Calculated properties

Experiment gives LiIrIn2 (Fm-3m) a volume of 16.88 Å³/atom (diffraction). With r2SCAN+rVV10, we obtain for LiIrIn2 (space group Fm-3m) a volume of 17 Å³/atom.
With r²SCAN, we obtain for AgAuTeS3 (space group P21/m) a formation energy of -0.1 eV/atom.
Calculations on LiPa3O8 (space group Pm-3m) with DD-r2SCANH with spin-orbit coupling yield an excess of the least direct gap over the band gap by DD-r2SCANH of 0.09 eV.
Calculations on the (20-1) facet of KCr3Ir2S8 (space group C2/m, no. 12) with r²SCAN (remark: may be polar) yield a surface energy of 0.6 J/m2.